DFT results

At the r2SCAN meta-GGA level, CaCO3 (calcium carbonate) (space group R32) shows a V/N of 12.4 Å3/atom. When CaCO3 (R-3c) is measured, the volume is 12.27 Å³/atom (diffraction).

At the r2SCAN meta-GGA level, H4 Ir1 K1 (space group P4/mmm) shows a V/N of 10.7 Å3/atom.

According to r²SCAN+D3, KSb4F13 (space group I4/m) has a V/N of 15.5 Å3/atom. Experimentally, it has a volume of 16.42 Å³/atom (diffraction).

According to r2SCAN meta-GGA, half-Heusler ScPdSb (space group F-43m) has a V/N of 21.3 Å3/atom.

At the r²SCAN+rVV10 level, α-rubidium azide shows a V/N of 18.0 Å3/atom.

At the r²SCAN+rVV10 level, Ta2Co3Si (space group P63/mmc) shows a V/N of 12.4 Å3/atom.

At the r2SCAN meta-GGA level, Ca2 Pd1 (space group Pnma) shows a V/N of 27.1 Å3/atom.

According to r2SCAN meta-GGA, Cu12 Li18 P13 (space group R3) has a V/N of 13.3 Å3/atom.

According to r²SCAN+rVV10, pyrite-type magnesium ditelluride has a V/N of 29.1 Å3/atom. Experimentally, it has a volume of 28.89 Å³/atom (diffraction).

According to r2SCAN meta-GGA, Li2ZnGa2 (space group R-3m) has a V/N of 15.0 Å3/atom.

At the GGA-PBEsol level, Cd3 La2 Sn1 (space group P3m1) shows a V/N of 26.8 Å3/atom.

At the r²SCAN+rVV10 level, Li1 Mg2 Sb1 Te1 (space group P3m1) shows a V/N of 25.0 Å3/atom.

At the HSE06 hybrid DFT level, LiTl2YF6 (space group Fm-3m) shows a V/N of 16.1 Å3/atom.

According to r²SCAN+rVV10, B1 Na3 P2 (space group R-3c) has a V/N of 22.2 Å3/atom. Experiment gives B1 Na3 P2 (P21/c) a volume of 23.12 Å³/atom (diffraction).

At the r²SCAN+rVV10 level, Sb5 Sn4 Te3 (space group P3m1) (non-spin-polarized) shows a V/N of 31.1 Å3/atom.

According to r2SCAN meta-GGA, Ge1 H2 Rh1 Y1 (space group P6_3/mmc) has a V/N of 12.7 Å3/atom.

At the r²SCAN+rVV10 level, Cd1 Li2 Sb2 Zn1 (space group P-4m2) shows a V/N of 22.0 Å3/atom.

According to r²SCAN+rVV10, C2 La2 N4 O1 (space group C2/c) has a V/N of 13.7 Å3/atom. Experimentally, it has a volume of 13.86 Å³/atom (diffraction).

At the r²SCAN+D4 level, Li4(OH)2Se (space group C2/m) shows a V/N of 13.3 Å3/atom.

According to r2SCAN meta-GGA, Cd(SCN)2 (cadmium thiocyanate) (space group Pnnm) has a V/N of 20.9 Å3/atom.

At the r2SCAN meta-GGA level, Hf1 Ni1 Sb1 (space group Pnma) shows a V/N of 17.4 Å3/atom.

According to r2SCAN meta-GGA, B1 In3 O6 (space group R3) has a V/N of 12.0 Å3/atom.

According to r²SCAN+rVV10, Nb1 O5 V1 (space group P2_1/m) has a V/N of 11.7 Å3/atom.

At the r²SCAN+rVV10 level, Al2 Hg1 Te4 (space group P-42m) shows a V/N of 32.1 Å3/atom.